{"compound": "diantimony tritelluride (Sb2Te3)", "space_group": "R-3m", "system": "-1% equibiaxial strain in (0001)", "observed": "unstrained Sb2Te3 (R-3m): volume = 31.24 Å³/atom (diffraction)", "method": "PBE+D3(BJ)", "average volume per atom [Å³ per atom]": 31.2}
{"compound": "TaNbC2", "space_group": "P-6m2", "system": "-0.75% biaxial strain in the (0001) plane", "method": "WC", "D(E) averaged from about 0.2 eV below to about 0.2 eV above EF [states/eV per atom]": 0.815, "energy relative to the unstrained structure [meV/atom]": 2.982, "half-trace of the in-plane stress tensor (compression negative) [GPa]": -4.940}